Formula, Symmetry, Case, Theory, Result, experiment
Mg3Sb2, P-3m1, -1.5% biaxial strain in the (0001) plane, SevenNet-l3i5+D3(BJ) (machine-learned potential), "energy relative to the unstrained cell 3.171 meV/atom; mean in-plane stress, positive in tension -1.375 GPa", -
ScInAlN3, P3m1, +3% uniaxial strain along [0001], PBEsol, "elastic constant C33 426.4 GPa; elastic constant C44 91.03 GPa; energy relative to the unstrained cell 11.71 meV/atom; uniaxial stress, positive in tension 12.02 GPa; Poisson's ratio (Hill average) 0.251; longitudinal speed of sound in a polycrystal 7.763 km/s", -
delafossite CuLaO2, R-3m, -, PBEsol, volume 17.7 Å³/atom, volume = 18.10 Å³/atom (diffraction)
HfSnC2, P-4m2, -, PET-MAD-S 1.6 (machine-learned potential), shear modulus (Hill average) 54.46 GPa; Young's modulus (Hill average) 145.1 GPa; elastic constant C11 256.0 GPa; elastic constant C12 65.89 GPa; elastic constant C13 116.6 GPa; elastic constant C33 185.9 GPa, -
GaB2N2P, I-4m2, -, PBEsol, transverse speed of sound in a polycrystal 6.131 km/s; elastic Debye temperature 949.5 K, -
D022 TiAl3, I4/mmm, at 6 GPa, PBE, volume 15.1 Å³/atom, -
zinc-blende Si0.5Ge0.5, F-43m, +0.5% biaxial strain in the (001) plane, Tersoff (force field), "energy relative to the unstrained cell 0.504 meV/atom; mean in-plane stress, positive in tension 0.756 GPa", -
ordered Sc0.25Ga0.25Al0.5N, R3m, -, PBEsol, bulk modulus 239 GPa, -